Calculated properties

compound, symmetry, case, experiment, theory, theoretical electronic band gap [eV]
titanium(IV) oxide-II, -, -, "TiO2 (Pbcn): band gap 3.18 eV (powder, nanostructure, valence-loss EELS and UV-VIS diffuse reflectance)", r²SCAN, 3.0
orthorhombic gadolinium disilicate, Pnma, -, -, HSE06, 6.9
TiCa6O8, Fm-3m, spin polarisation off, -, r²SCAN, 4.0
CoC, Cmcm, -, -, r²SCAN+rVV10, 0.0
NbCrLaO7, P21/c, spin polarisation off, -, r²SCAN+rVV10, 2.9
potassium metaphosphate, Pbcm, -, -, r²SCAN+rVV10, 6.2
ZnMg2O3, Cmc21, -, -, r²SCAN, 3.2
Co4Sc2H, R3m, -, -, r²SCAN, 0.0
Th2SbON, I-4m2, -, -, r²SCAN+rVV10, 0.8
Ti6K5Te12, C2/m, -, -, r²SCAN+rVV10, 0.0
orpiment (arsenious sulfide), -, -, band gap 2.5 eV (monoclinic), r²SCAN+rVV10, 2.1
FeAlRh2O6, Cm, -, -, r²SCAN+U, 1.4
ThLaCaB3N6, P-1, -, -, an optimally tuned hybrid with spin-orbit coupling, 3.6
Cs2SbCl6, I41/amd, -, -, HSEsol, 0.9
C3HBN, P-3m1, -, -, HSE06, 0.1
Al2AgLiS4, Pc, -, -, r²SCANh, 4.1
Y2CrC2, Pnma, -, -, r²SCAN, 0.0
MnMgCaN2, P-3m1, -, -, HSE06, 1.6
Mn2MgTe3, P63/mcm, -, -, HSE06, 1.3
(NO2)2Zr4(NO3)(PO4)2(OH)F10, P1, -, -, GW (G0W0@HSE06), 7.7
SnZn3Ti2, Pm, -, -, r²SCAN, 0.0
AgNiPS4, I4/mcm, -, -, r²SCAN+rVV10, 0.7
SnP2S6, R3, -, "band gap 2.3 eV (layered rhombohedral R3, single crystal, UV-Vis-NIR transmission)", evGW0, 2.6
AlNaTe2, I-42d, -, -, r²SCAN, 2.9
Sc2Te2S, Fdd2, -, -, r²SCAN+rVV10, 0.4
TiGaSc2O6, P63/mmc, -, -, r²SCAN+U, 1.4
GaMgTlF6, Imma, -, -, GW (G0W0@HSE06), 9.5
BeB9O16H3, P1, -, -, r²SCAN, 8.1
BaSb2, P21/m, -, -, HSE06 with spin-orbit coupling, 0.0
β-diboron trioxide, -, -, "B2O3 (α, hexagonal, P3121): band gap 9.0 eV", HSE06, 10.6
RhYLa2O6, P21/c, -, -, r²SCAN, 0.8
Zn2TeSe, P-4m2, -, "ZnSe0.5Te0.5 (alloy, F-43m): band gap 2.3 eV", HSE06, 2.0